1. ordered W$_{0.5}$Mo$_{0.5}$SSe in P3m1, no. 156, neutral Vac$_{\mathrm{Se}}$ (next to 3 W), 24-atom cell, chemical potentials of the pure elements: optB88-vdW (remark: doubtful: it includes the strain energy of another functional's geometry) formation energy 2.47 eV
2. ordered Zr$_{0.5}$Ti$_{0.5}$O$_2$, (100) film, around 10 Å in thickness: HSE06 calculated energy band gap 3.95 eV
3. Bi$_3$ScS$_2$Se$_2$Te$_2$, sheet: LDA ⟨d$_{NN}$⟩ 2.766 angstrom, separation of the outermost nuclei along the surface normal 6.732 angstrom, unit-cell edge length a 4.007 angstrom, cell parameter along the b axis 7.028 angstrom, average distance d$_{avg}$ from Bi to the 6 nearest atoms 2.934 angstrom, average distance d$_{avg}$ from Sc to the 6 nearest atoms 2.673 angstrom
4. orthorhombic BaBr$_2$(001) surface in Pnma, no. 62, 4.9 Å slab: PET-OMat-S (machine-learned potential) (remark: doubtful) specific surface energy 0.07 J/m2
5. ordered CdSe$_{0.25}$Te$_{0.75}$ in Pm, no. 6: Stillinger-Weber (force field) atomic volume 32.3 Å^3/atom
6. ordered In$_{1.5}$Al$_{1.5}$N$_2$P in P3m1, no. 156, neutral In$_{\mathrm{Al}}$ (next to 3 N and 1 P), 36-atom cell, chemical potentials of the pure elements: rSCAN (remark: doubtful: it includes the strain energy of another functional's geometry) formation energy 0.84 eV
7. 3C-GaP: PBEsol unit-cell edge length a 5.436 angstrom, ρ 4.164 g/cm³, ⟨d$_{NN}$⟩ 2.354 angstrom, average distance d$_{avg}$ from Ga to the 4 nearest atoms 2.354 angstrom; vs lab value: a = 5.45 Å (300 K), density 4130 kg/m³ (cubic -43m)
8. CrLaGe$_3$ in P6$_3$/mmc, no. 194, Mn$_{\mathrm{Cr}}$, 16.7% Mn doping: PBE electronic density of states near the Fermi level (within about 0.4 eV) 0.433 states/eV per atom, near-E$_F$ spin polarization -12.01 %, total spin magnetic moment of the cell 7.269 μB, largest local spin magnetic moment μ$_{spin}$ 1.580 μB
9. VSe$_2$ in P$\bar{3}$m1, no. 164, sheet, 4-layer: PBE+D3(BJ) (remark: not the ground state) energy of cleavage 0.63 J/m2
10. Pd3SeS5, sheet: HSE06 (remark: doubtful) ionization potential 6.75 eV
11. Mg3Cu3Ag2 in C222: PBEsol ρ 6.537 g/cm³, ⟨d$_{NN}$⟩ 2.687 angstrom, unit-cell edge length a 5.446 angstrom, cell parameter along the b axis 8.156 angstrom, c 5.482 angstrom, average distance d$_{avg}$ from Cu to the 12 nearest atoms 2.780 angstrom
12. cubic InN(110) surface, 7.1 Å slab: LDA (remark: doubtful: it includes the strain energy of another functional's geometry) specific surface energy 1.53 J/m2
13. rhombohedral WS$_2$, sheet, 1 monolayer: rSCAN ionization potential 5.94 eV; vs lab value: WS2 (R3m): ionisation energy 5.74 eV (film, 1 layer)
14. ordered Mg$_{0.75}$Cd$_{0.25}$F$_2$ in P2/m, no. 10, neutral Vac$_{\mathrm{Mg}}$ (site 2 of 2), 24-atom cell, chemical potentials of the pure elements: SevenNet-0 (machine-learned potential) formation energy 12.04 eV
15. PbSn$_3$SeS$_3$ in P4/mmm, no. 123: PET-MAD-S 1.6 (machine-learned potential) atomic volume 26.0 Å^3/atom
16. ordered Sn$_{0.5}$Ge$_{0.5}$ in Cm, no. 8, Sb$_{\mathrm{Ge}}$ (site 1 of 5), 1 of 15 replaced: PBEsol substitutional energy 0.27 eV
17. Fe5CoNi2 in Cmm2: r2SCAN magnetization M 2.06 μ_B/atom
18. TiCs$_2$PCl(11$\bar{2}$0) surface in P$\bar{6}$m2, no. 187, 6.4 Å slab: PBEsol ionization potential 2.84 eV
19. Si$_2$CGe(110) surface in I$\bar{4}$2d, no. 122, 8.8 Å slab: rev-vdW-DF2 ionization potential 4.96 eV
20. CuRuTi$_2$(110) surface in P4/mmm, no. 123, 8.6 Å slab: r2SCAN specific surface energy 2.09 J/m2
21. Nb2AsP in Pc, (010) surface, 14.3 Å film: PET-OMAD-S (machine-learned potential) specific surface energy 1.99 J/m2
22. Bi2Sb2S3Te3 in Cm, sheet, 1 layer: PBE+D3(BJ) ΔE$_f$ -0.20 eV per atom
23. HfOS in P2$_1$3, no. 198, neutral Vac$_{\mathrm{Hf}}$, 24-atom cell, chemical potentials of the pure elements: r2SCAN (remark: doubtful: it includes the strain energy of another functional's geometry) formation energy 13.15 eV
24. w-AlN, C$_{\mathrm{N}}$, 1 of 24 replaced: LDA (remark: doubtful: it includes the strain energy of another functional's geometry) substitutional energy 5.63 eV